According to SevenNet-0 (machine-learned potential), cubic NiAl₂ (space group Fm-3m, no. 225) has a cell volume per atom of 14.9 Å³/atom.
According to DFT-PBEsol, monoclinic In₄Al₂AsPSb₄ (space group C2, no. 5) (at a pressure of 1 GPa) has a cell volume per atom of 29.3 Å³/atom.
According to PET-MAD-S 1.6+D3(BJ) (machine-learned potential), CaNiF6 (space group R-3) has a cell volume per atom of 12.7 Å³/atom.
According to optB88-vdW, rhombohedral HfSH₂ (space group R-3m, no. 166) has a cell volume per atom of 12.0 Å³/atom.
At the rVV10 level, monoclinic AlBiSe (space group P2₁/m, no. 11) shows a cell volume per atom of 30.7 Å³/atom.
At the MACE-MPA-0 (machine-learned potential) level, rhombohedral La₃FeBi (space group R3m, no. 160) (ε_biax = +1% in the (0001) plane) shows a cell volume per atom of 30.2 Å³/atom.
According to rVV10, ZrTiTe4 (space group P2/m) (at 1.5 GPa) has a cell volume per atom of 28.5 Å³/atom.
According to DFT-PBEsol, orthorhombic TiWRhAl₃ (space group Amm2, no. 38) has a cell volume per atom of 14.7 Å³/atom.
At the DFT-HSE06 level, rock-salt HfN (space group Fm-3m) (+0.8% uniaxial strain along [111]) shows a cell volume per atom of 11.6 Å³/atom. Experimentally, unstrained HfN (Fm-3m) has a volume of 11.53 Å³/atom (diffraction).
At the EAM (force field) level, MoPt2Co (space group P4/mmm) shows a cell volume per atom of 14.3 Å³/atom.
At the DFT-PBEsol level, orthorhombic PdSnSb₂ (space group Cmmm, no. 65) shows a cell volume per atom of 24.1 Å³/atom.
At the r2SCAN+SOC level, trigonal PtNiSi (space group P3m1, no. 156) ([1-100] axis strained uniaxially by +2.4%) shows a cell volume per atom of 13.5 Å³/atom.
At the r2SCAN+SOC level, tetragonal Y₃Ru₂Au (space group P4/mmm, no. 123) shows a cell volume per atom of 20.6 Å³/atom.
According to Stillinger-Weber (force field), wurtzite cadmium(II) selenide (ε_biax = -0.8% in the (11-20) plane) has a cell volume per atom of 27.4 Å³/atom. Experiment gives unstrained CdSe (P63mc) a volume of 28.05 Å³/atom (diffraction).
At the DFT (LDA) level, tetragonal TaTiRu₄Rh₂ (space group P4/mmm, no. 123) shows a cell volume per atom of 13.8 Å³/atom.
At the DFT-HSE06 level, SnSi9 (space group Imm2) shows a cell volume per atom of 21.3 Å³/atom.
At the MACE-MPA-0 (machine-learned potential) level, SrZrCo2 (space group P4/mmm) shows a cell volume per atom of 20.4 Å³/atom.
At the PET-OMAD-S+D3(BJ) (machine-learned potential) level, KAlTe2 (space group I-42d) (remark: doubtful: it relaxed to a cell whose proportions differ from the given one's by over 8%) shows a cell volume per atom of 32.5 Å³/atom.
At the DFT-HSE06 level, orthorhombic BaAu₂Si₂ (space group Fmmm, no. 69) shows a cell volume per atom of 21.2 Å³/atom.
According to DFT-r2SCAN, rhombohedral Ti₂VC₂ (space group R-3m, no. 166) has a cell volume per atom of 11.4 Å³/atom.
At the SCAN+rVV10 level, monoclinic Be₂Si₂BiSb₃ (space group C2, no. 5) shows a cell volume per atom of 24.9 Å³/atom.
At the Stillinger-Weber (force field) level, rhombohedral CdHg₃Se₃Te (space group R3m, no. 160) shows a cell volume per atom of 29.4 Å³/atom.
At the SCAN+rVV10 level, orthorhombic BAlNP (space group Pmc2₁, no. 26) shows a cell volume per atom of 10.7 Å³/atom.
According to TM, full-Heusler Ba₂AuSb (ε_biax = +1.5% in the (001) plane) has a cell volume per atom of 34.6 Å³/atom.
According to DFT-PBEsol, ScPdAu (space group I4mm) has a cell volume per atom of 17.1 Å³/atom.
At the DFT-HSE06 level, tetragonal Y₂PtAu (space group P4/mmm, no. 123) shows a cell volume per atom of 22.2 Å³/atom.
At the DFT-PBEsol level, orthorhombic TiAgZnGa (space group Pmmm, no. 47) shows a cell volume per atom of 15.4 Å³/atom.
According to DFT-PBEsol, cubic TaRu₃ (space group Pm-3m, no. 221) has a cell volume per atom of 14.3 Å³/atom.
At the sX-LDA level, CsKPdC2 (space group P3m1) shows a cell volume per atom of 25.3 Å³/atom.
According to PET-OMat-S (machine-learned potential), tetragonal In₄Ga₃AlP₈ (space group P-4m2, no. 115) has a cell volume per atom of 23.5 Å³/atom.
According to TM, Cs2K2BeAs2 (space group R-3m) has a cell volume per atom of 37.9 Å³/atom.
According to PET-OMAD-S (machine-learned potential), tetragonal Si₄C₃Ge (space group I-42m, no. 121) ([001] axis strained uniaxially by +1.6%) has a cell volume per atom of 12.6 Å³/atom.